DFT-LDA predicts that BiAlO3 (R-3c) has a volume of 10.5 Å³ per atom.

DFT (PBE) predicts that Fe2PtBC (Cmcm, no. 63) has a net moment of 0.49 μB per atom.

DFT-LDA gives a sheet of HfZrS4 (+3% biaxial strain in its plane) an electron affinity of 5.35 eV.

HSEsol gives Zr3GeO8 (Cm, no. 8) a computed band gap of 5.30 eV.

DFT (PBEsol) predicts that HgBe5Te6 (Cm, no. 8) has a mean electron mass of 0.34 electron masses.

When unstrained RuSi (P213) is measured, the band gap is 0.31 eV (activated resistivity). HSE06 hybrid DFT predicts that FeSi-type RuSi (+1% biaxial strain in the (001) plane) (remark: doubtful: the step to a band edge, which was taken from another method's bands, may not hold here) has a computed band gap of 0.53 eV.

DFT-LDA predicts that Ca3AsN (Pm-3m, no. 221) has a computed band gap of 0.61 eV.

DFT (PBEsol) gives a sheet of Sb2Te3 (+3% biaxial strain in its plane) an electron affinity of 4.76 eV.